Task: estimate the PBE+D3(BJ) result for CdHgI₄ (space group P4̄m2).
Answer: elastic constant C13 10.62 GPa, elastic constant C33 15.16 GPa and elastic constant C44 6.90 GPa

Task: estimate the rev-vdW-DF2 result for InBN₂ (space group P3̄m1).
Answer: formation energy 0.24 eV per atom

Q: What does LAK give for Cu (space group Fm3̄m)?
A: The bulk modulus is 142 GPa.
In the lab, it shows a bulk modulus of 140 GPa (fcc).

Task: estimate the DFT (PBEsol) result for PbAl2HfO6 (space group R32).
Answer: hole mass (harmonic mean over directions) 1.216 m_e

Task: estimate the DFT (PBEsol) result for La2TaNbO8 (space group P2) (-1% uniaxial strain along [001]).
Answer: mean electron effective mass 2.24 electron masses

Task: estimate the DFT (PBEsol) result for MnNb₂O₆ (space group P4₂/mnm) (-1.6% uniaxial strain parallel to [110]).
Answer: volume 11.4 Å³ per atom
In the lab, unstrained MnNb2O6 (Pbcn) shows a volume of 11.73 Å³/atom (diffraction).

Q: What does HSE06 hybrid DFT give for Mg₂Pb (space group Fm3̄m) (remark: doubtful: the gap is so narrow that the bands may be crossed or inverted)?
A: The calculated band gap is 0.13 eV.

Q: What does DFT (PBEsol) give for 24R-SiC (space group R3m) (-3% biaxial strain in the (0001) plane)?
A: The strain normal to the (0001) plane is 0.678 %.

Q: What does DFT (PBEsol) give for In2AlSb3 (space group I-4m2)?
A: The elastic Debye temperature is 217.8 K.

Q: What does DFT (PBEsol) give for HgTe (space group P63/mmc) (remark: doubtful: it relaxed to a cell whose proportions differ from the given one's by over 8%)?
A: The formation energy is -0.02 eV per atom.
Experiment gives HgTe (F-43m) a formation enthalpy of -33.9 kJ/mol, or -0.176 eV/atom (298 K).

Q: What does DFT (PBE) give for HfW4C5 (space group R-3m) (on the lattice of HfTa4C5) (remark: doubtful)?
A: The density of states within about 0.2 eV of the Fermi level is 0.426 states/eV per atom.

Task: estimate the DFT (PBEsol) result for TiSiO4 (space group P63mc) (+0.5% biaxial strain in the (0001) plane).
Answer: strain normal to the (0001) plane -0.587 %

Task: estimate the DFT (PBEsol) result for CoPtCu (space group P3m1) (under biaxial strain of +4.5% in the (0001) plane).
Answer: net magnetic moment 0.68 μB per atom

Q: What does DFT (PBE) give for rhombohedral Al₄C₃?
A: The lattice constant a is 3.354 Å, the lattice constant c is 25.12 Å, the density is 2.931 g/cm³, the mean distance to the nearest neighbour is 1.974 Å, the shortest distance from Al to its first shell of neighbours is 1.928 Å and the longest distance from Al to its first shell of neighbours is 2.182 Å.
In the lab, Al4C3 (R-3m) shows a = 3.33, c = 24.98 Å (D7_1 type) and a density of 2.95 g/cm³ (D71).

Task: estimate the r2SCAN meta-GGA result for Ba₂YCu₃O₈ (space group P4/mmm) (at 4 GPa).
Answer: volume 12.0 Å³ per atom

Q: What does PET-OMat-S (machine-learned potential) give for WNiCuAl (space group P4mm)?
A: The shear modulus (Hill average) is 83.11 GPa, the Young's modulus (Hill average) is 216.7 GPa, the elastic constant C11 is 277.1 GPa, the elastic constant C12 is 140.4 GPa, the elastic constant C13 is 156.1 GPa and the elastic constant C33 is 208.4 GPa.

Q: What does DFT (PBEsol) give for BaAl₂ZrO₆ (space group P4/mmm)?
A: The calculated band gap is 1.71 eV.

Task: estimate the DFT (PBEsol) result for CdZnS2 (space group P3m1).
Answer: formation energy -0.69 eV per atom

Task: estimate the HSE06 hybrid DFT result for a sheet of GeBi₂Te₄ (remark: doubtful).
Answer: electron affinity 4.95 eV

Task: estimate the DFT (PBE) result for SmFe₂Ni₃P₃ (space group Cmcm).
Answer: formation energy -0.75 eV per atom

Task: estimate the r2SCAN meta-GGA result for MgSn3O4 (space group Cm).
Answer: mean electron effective mass 0.64 electron masses

Task: estimate the MACE-MPA-0 (machine-learned potential) result for rutile GeO₂ (space group P4₂/mnm) (under biaxial strain of +1% in the (100) plane).
Answer: energy relative to the unstrained cell 2.271 meV/atom and mean in-plane stress, positive in tension 3.739 GPa

Task: estimate the DFT (PBEsol) result for ScInN₂ (space group C2/m) (under biaxial strain of -1% in the (001) plane).
Answer: longest distance from In to its first shell of neighbours 2.327 Å and strain normal to the (001) plane 0.651 %

Q: What does DFT (PBEsol) give for wurtzite ZnSe (space group P63mc) (+2% biaxial strain in the (0001) plane)?
A: The volume is 23.1 Å³ per atom.
As measured, unstrained ZnSe (P63mc) has a volume of 22.39 Å³/atom (diffraction).

Q: What does DFT (PBE) give for NiRhCo₂ (space group R3̄m)?
A: The density is 9.694 g/cm³, the mean distance to the nearest neighbour is 2.515 Å, the lattice constant a is 2.583 Å, the lattice constant c is 24.85 Å and the mean distance from the Ni site to its 12 nearest neighbours is 2.537 Å.

Q: What does DFT (PBE) give for Ga₄Al₄N₇As (space group Pm) (+1.6% uniaxial strain parallel to [100])?
A: The lattice constant a is 5.780 Å, the lattice constant b is 3.229 Å, the lattice constant c is 10.93 Å, the density is 4.619 g/cm³, the mean distance to the nearest neighbour is 1.964 Å and the shortest distance from N to its first shell of neighbours is 1.868 Å.

Task: estimate the rSCAN result for MnPd₂Sb (space group Fm3̄m) (with the lattice vectors of MnCo₂Sb).
Answer: net magnetic moment 1.00 μB per atom
In experiments on unstrained MnPd2Sb (phase not stated), the saturation moment per atom is 1.1 μB.

Task: estimate the DFT (PBE) result for Ga2AlN3 (space group R3) (-1.2% biaxial strain in the (0001) plane).
Answer: lowest optical phonon at the zone centre (negative if imaginary) 151.9 cm⁻¹ and mean electronic relative permittivity 5.373

Task: estimate the DFT (PBE) result for Sc₂LuAlO₆ (space group R3).
Answer: hole mass (harmonic mean over directions) 1.971 m_e, shear modulus (Hill average) 81.29 GPa, Young's modulus (Hill average) 211.5 GPa, elastic constant C11 312.7 GPa and elastic constant C12 147.1 GPa

Task: estimate the DFT (PBEsol) result for stannite Cu₂HgSiTe₄ (under biaxial strain of -2.4% in the (001) plane).
Answer: lattice constant a 5.955 Å, lattice constant c 12.12 Å, density 6.691 g/cm³, mean distance to the nearest neighbour 2.563 Å, shortest distance from Hg to its first shell of neighbours 2.798 Å and longest distance from Hg to its first shell of neighbours 2.798 Å
Experimentally, unstrained Cu2HgSiTe4 (stannite, I-42m) has a = 6.092, c = 11.831 Å (300 K) and a density of 6.551 g/cm³ (300 K, X-ray).

Q: What does DFT (PBEsol) give for TlGaSTe (space group Pm) (remark: doubtful: the gap is so narrow that the bands may be inverted)?
A: The hole mass (harmonic mean over directions) is 0.767 m_e.

Task: estimate the DFT (PBE) result for tetragonal spinel ZnV₂O₄ (+1.2% uniaxial strain parallel to [110]).
Answer: volume 10.7 Å³ per atom
Experiment gives unstrained ZnV2O4 (Fd-3m) a volume of 10.62 Å³/atom (diffraction).